Simulation summary

Zr3TiGe4O12 in Pm by HSE06 hybrid DFT -> ε(0) 18.0
BiAsS3 in Pnma by HSE06 hybrid DFT -> calculated minimum direct energy gap 1.18 eV
Li4Mn3Ti5O16 in Cm by r2SCAN+U -> modulus of rigidity (G) 69 GPa, Young's modulus E 178 GPa
BaLaCuTe3(001) surface in Pnma by r2SCAN meta-GGA -> γ_surf 0.43 J/m2
MgNbPd6 in P4/mmm by r2SCAN, from the optical spectrum -> Drude plasma frequency 3.46 eV
Ca3Pd2Ga2(100) surface in Pbcm by r2SCAN meta-GGA -> E_vac − EF 2.89 eV
CuP3O9 in P212121 by r2SCAN+U -> mean atomic volume 11.7 Å3/atom
La2Bi2O7 in Fd-3m by r2SCAN meta-GGA -> ρ 7.69 g cm⁻³, formation energy ΔEcp relative to the most competing phases 58 meV/atom, cohesive energy 5.21 eV/atom, electronic density of states at the Fermi level N(EF) 0.47 per eV per atom
Sc3Pt2In3 in Cmcm by r2SCAN meta-GGA -> width of the energy window where the principal components of Re ε differ in sign 0.00 eV, chroma √(a*² + b*²) 9, CIE 1976 lightness (L*) 77, a* (redness/greenness) 1, CIE b* 9, minimum plasma energy over polarizations 2.90 eV
Ca4YO(BO3)3 in Cm by r2SCAN meta-GGA -> ρ 3.29 g cm⁻³, formation energy ΔEcp relative to the most competing phases 2 meV/atom, cohesive energy 6.54 eV/atom; vs measured: density = 3.31 g/cm³ (single crystal)
Zr4FePt in I422, (301) surface by r2SCAN meta-GGA -> E_vac − EF 3.54 eV
BeCdSn2P4 in I-4 by r2SCANh -> ε∞ 9.60, lowest optical phonon frequency ω_opt(Γ) 84 cm^-1, highest optical phonon frequency for q → 0 including the nonanalytic term 534 cm^-1
Pb7Ti3O20 in Cmmm by r2SCAN meta-GGA (remark: without LO-TO splitting) -> highest optical phonon frequency at Γ 697 cm^-1
MnHf8Te6 in Pmmn by r2SCAN meta-GGA (remark: the magnetic order is undecided) -> highest magnetic moment on any atom 2.88 μB, saturation magnetisation μ_0M_s 0.00 T, absolute spin polarisation at the Fermi level 0.00 %, energy by which FM order is favored over the best competing order 0.0 meV per magnetic atom
Fe2VAl in Fm-3m by Boltzmann equation in r2SCAN -> ratio of coherence conductivity κc to total lattice thermal conductivity κL at 300 K (BTE with the r2SCAN functional) 0.16 %, highest-to-lowest directional ratio of lattice thermal conductivity κl at 300 K obtained by solving the BTE with r2SCAN force constants 1.00, minimum over directions of the lattice thermal conductivity κl at 300 K from r2SCAN Boltzmann transport 89.94 W/(m·K), mode-averaged phonon linewidth normalized by frequency at 300 K with the r2SCAN meta-GGA 0.2 %, orientationally averaged κ_lat at 300 K from r2SCAN 89.94 W/(m·K); vs measured: thermal conductivity = 26 W/(m K) (polycrystal, 300 K, less the electrons' part, laser flash and 3-omega)
lacunar spinel GaTa4Se8 by r2SCAN meta-GGA -> formation energy from the elements -0.88 eV/atom